Calculated properties

When Pb2SnS2Te (P3m1) is calculated with RPBE, the computed maximum gap around the Fermi energy is 0.471 eV and the computed energy of the lowest unoccupied state relative to the highest occupied state is 0.471 eV.

We ran PBE0@PBE on GeSi2N4 (Pm) and found that its computed maximum gap around the Fermi energy is 6.073 eV and its computed energy of the lowest unoccupied state relative to the highest occupied state is 6.073 eV.

We ran DFT-HSE06 on InSc2AlN4 (P-4m2) and found that its computed maximum gap around the Fermi energy is 2.884 eV and its computed energy of the lowest unoccupied state relative to the highest occupied state is 2.884 eV.

When La3Al3N2O6 (Cm) is calculated with HSE06@PBE, the computed maximum gap around the Fermi energy is 3.733 eV and the computed energy of the lowest unoccupied state relative to the highest occupied state is 3.733 eV.

When a neutral Se vacancy (next to 4 Zn) in CdZnSSe (P3m1) (36-atom cell) is calculated with HSE06@PBE, the computed maximum gap around the Fermi energy is 1.644 eV and the computed energy of the lowest unoccupied state relative to the highest occupied state is 1.644 eV. Experiment gives Cd0.5Zn0.5S0.5Se0.5 (wurtzite, P63mc) a band gap of 2.45 eV (film, 300 K, optical transmission).

We ran PBE0 on a neutral O interstitial in Cd5S4Se (R3m) (30-atom cell) and found that its computed maximum gap around the Fermi energy is 2.285 eV and its computed energy of the lowest unoccupied state relative to the highest occupied state is 2.285 eV.

When a neutral boron-site vacancy (V_B) in calcite-type InBO3 (R-3c) (simulation box of 40 atoms) is calculated with HSE06@PBE (remark: doubtful), the computed maximum gap around the Fermi energy is 1.714 eV. Measurements on undoped InBO3 (calcite type, R-3c) find a band gap of 5.3 eV (powder).

We ran DFT-PBE on In2AlGaO6 (R3) and found that its computed maximum gap around the Fermi energy is 2.022 eV and its computed energy of the lowest unoccupied state relative to the highest occupied state is 2.022 eV.